DFT results

We ran hybrid DFT (HSE06) on Pb7Ni8TiI8O48 (P1, no. 1) and found that its computed band gap is 1.96 eV.
When calcium metavanadate (CaV2O6) (C2/m, no. 12) is calculated with GW (G0W0@r2SCAN), the computed band gap is 5.14 eV.
When Mg2HgTe3 (Cmc21, no. 36) is calculated with G0W0 with spin-orbit coupling, the computed band gap is 2.32 eV.
When minrecordite (CaZn(CO3)2) is calculated with DFT (r2SCAN), the computed band gap is 4.80 eV.
When Ca3Sn2O7 (Cmc21, no. 36) is calculated with DD-r2SCANH with spin-orbit coupling, the computed band gap is 5.76 eV.
When Zr2AsTe2 (R-3m) is calculated with r2SCAN+D4, the computed band gap is 0.00 eV.
When BeCdGe2P4 (I-4, no. 82) is calculated with r2SCAN+rVV10, the computed band gap is 1.25 eV.
When PbCu2O2 (C2/c, no. 15) is calculated with an optimally tuned hybrid with spin-orbit coupling, the computed band gap is 1.70 eV. In experiments on it, the band gap is 1.7 eV (powder, optical measurement).
We ran hybrid DFT (HSE06) on ordered PbZr0.625Ti0.375O3 (Pm, no. 6) and found that its computed band gap is 3.62 eV.
When MgZn2As2 (P-3m1) is calculated with G0W0 with spin-orbit coupling, the computed band gap is 0.79 eV.
We ran hybrid DFT (HSE06) on Hg15Cd16OsO16Se16 (P1, no. 1) and found that its computed band gap is 0.00 eV.
When Y7V8SbO32 (I-4, no. 82) is calculated with r2SCANh, the computed band gap is 3.05 eV.
We ran G0W0 with spin-orbit coupling on barium trisulfide (BaS3) (P-421m, no. 113) and found that its computed band gap is 3.02 eV. Experimentally, BaS3 (P-421m) has a band gap of 2.51 eV (nanostructure, diffuse reflectance).
When La2CoGaO6 (R-3, no. 148) is calculated with r2SCAN+rVV10, the computed band gap is 1.51 eV.
When Ga4GeSb2Se (I-42m) is calculated with hybrid DFT (HSE06), the computed band gap is 0.66 eV.
We ran r2SCANh on brownmillerite-type Sr2In2O5 and found that its computed band gap is 2.21 eV.
When InP3O9 (Cc) is calculated with hybrid DFT (HSE06), the computed band gap is 6.67 eV. Experiment gives InP3O9 (phase not stated) a band gap of 5.6 eV.
When ordered Ba0.5Ca0.5Sb2 (Pm, no. 6) is calculated with r2SCAN+rVV10, the computed band gap is 0.00 eV.
When cubic yttrium oxide (Ia-3, no. 206) is calculated with an optimally tuned hybrid with spin-orbit coupling, the computed band gap is 6.54 eV. Experiment gives it a band gap of 5.6 eV (cubic).
We ran rev-vdW-DF2 on yttrium monocarbide (YC) (C2/m, no. 12) and found that its computed band gap is 0.00 eV.
We ran r2SCANh on ordered Ba0.5Sr0.4375Ca0.0625TiO3 (I4mm, no. 107) and found that its computed band gap is 3.12 eV.
When Hg8Cd7TaTe8S8 (P1) is calculated with hybrid DFT (HSE06), the computed band gap is 0.00 eV.
When Ba2SrWO6 (C2/m) is calculated with hybrid DFT (HSE06), the computed band gap is 4.33 eV.
When YWN2 (C2/m, no. 12) is calculated with hybrid DFT (HSE06), the computed band gap is 0.00 eV.